First-principles data

At the PET-OMat-S (machine-learned potential) level, rhombohedral Co3PdSi4 (space group #146) shows a volume of 11.7 Å3/atom.
At the rev-vdW-DF2 level, monoclinic SnReS4 (space group #10) shows a formation enthalpy of -0.40 eV atom⁻¹.
According to SevenNet-l3i5 (machine-learned potential), tetragonal Y2Sc5GaN8 (space group #123) has a volume of 12.2 Å3/atom.
According to PET-OMAD-S (machine-learned potential), rhombohedral VW2N3 (space group #155) (R32-type order, 58% pairs of dissimilar atoms) has a Hill shear modulus of 159.2 GPa, an E_VRH of 414.8 GPa, a stiffness matrix element C11 of 545.1 GPa, a stiffness matrix element C12 of 213.5 GPa, a stiffness matrix element C13 of 253.9 GPa and a stiffness matrix element C33 of 633.5 GPa.
According to PET-OMAD-S (machine-learned potential), rhombohedral B5P3As2 (space group #160) has a Hill shear modulus of 119.8 GPa, an E_VRH of 283.2 GPa, a stiffness matrix element C11 of 323.4 GPa, a stiffness matrix element C12 of 69.63 GPa, a stiffness matrix element C13 of 52.74 GPa and a stiffness matrix element C33 of 338.0 GPa.
At the GGA-PBE level, hexagonal CoFe (space group #187) (remark: doubtful: a missing or small moment may come from starting with too little spin, or none) shows a (ρλ)_ab of 4.253 10⁻¹⁶ Ω m² and a bulk resistivity × MFP, c direction of 4.131 10⁻¹⁶ Ω m².
According to vdW-DF-C09, cubic MgAg2In (space group #225) (constrained to the MgAg2Cd lattice) (remark: without LO-TO splitting) has a maximum zone-center phonon frequency (no LO-TO splitting) of 232 cm⁻¹.
At the PBE+rVV10L level, trigonal RuZrMo4N6 (space group #156) (+1% strain applied along the [1-100] axis) shows a density of states within about 0.4 eV of the Fermi energy of 0.551 states/eV per atom.
At the MACE-MPA-0 (machine-learned potential) level, InScS3 (space group P63/mmc) shows a volume of 23.4 Å3/atom.
At the PET-MAD-S 1.6 (machine-learned potential) level, monoclinic InB2N2Sb (space group #8) (at 3 GPa) (remark: doubtful: it relaxed to a cell whose proportions differ from the given one's by over 8%) shows a volume of 15.2 Å3/atom.
According to PBE+D3(BJ), SnSeTe (space group P3m1) has a formation enthalpy of -0.21 eV atom⁻¹.
According to GGA-PBEsol, TaN (space group P-62m) has a volume of 11.2 Å3/atom. When TaN (P-62m) is measured, the volume is 11.34 Å³/atom (diffraction).
According to PBE+D3(BJ), monoclinic CuInCl4 (space group #10) (at 8 GPa) has a maximum first-shell Cu–neighbour separation r_max of 2.450 Å and a relative volume change of -17.52 %.
According to GGA-PBE, rhombohedral SbFeO3 (space group #160) has a conduction-band effective mass of 3.16 m₀.
According to MACE-MPA-0 (machine-learned potential), orthorhombic Ti2MoN3 (space group #71) has a formation enthalpy of -1.28 eV atom⁻¹.
At the SevenNet-l3i5 (machine-learned potential) level, RbAg4In6 (space group P-6m2) shows a stiffness matrix element C44 of 9.08 GPa, a ν_VRH of 0.410, a longitudinal wave velocity of the polycrystalline aggregate of 2.581 km s⁻¹, a transverse wave speed c_T in a polycrystalline solid of 1.009 km s⁻¹ and a θ_D from the mean sound velocity of 115.8 K.